Simulation summary

## LiSnAs (space group No. 186)
SCAN results
calculated E_g: 0.00 eV

## wurtzite ZnTe (space group No. 186), (0001) biaxial strain, ε = -1.2%
GW (G0W0 from r2SCAN) results
calculated E_g: 2.50 eV
expt.: ZnTe (P63mc): band gap = 2.3 eV (nanostructure, micro-photoluminescence of single nanowires at room temperature)

## TiZr3SeTe7 (space group Pm)
HSE06+D3(BJ) results
calculated E_g: 0.00 eV

## InAlP2 (space group No. 156), P = 1 GPa
DFT-HSE06 results
calculated E_g: 2.19 eV
expt.: Al0.5In0.5P (alloy, F-43m): smallest direct gap = 2.61 eV (film, 6e+17 carriers per cm³, p-type cladding layer in laser structure, photoreflectance)

## Ta2NbCN2 (space group No. 6), [100]–[010] shear strain: +1.5%
HISS+SOC results
calculated E_g: 0.00 eV

## LaPdZnGa2 (space group No. 119)
DFT-HSE06 results
calculated E_g: 0.00 eV

## AgZnIn2 (space group No. 38)
HSEsol results
calculated E_g: 0.00 eV

## HfZrTi2Ta4Ge4 (space group No. 38), P = 4 GPa
DFT-HSE06 results
calculated E_g: 0.00 eV

## GeSe (space group No. 11), constrained to the SnSe lattice
DFT-HSE06 results
calculated E_g: 1.39 eV
expt.: unstrained GeSe (orthorhombic, Pnma): band gap = 1.16 eV

## CdBeSSe (space group No. 31), (001) biaxial strain, ε = +2.4%
DFT-HSE06 results
calculated E_g: 2.91 eV

## In3GaSb4 (space group I-42m)
DFT-HSE06 results
calculated E_g: 0.31 eV

## Hf2P2Se (space group P-3m1)
DFT-HSE06 results
calculated E_g: 0.60 eV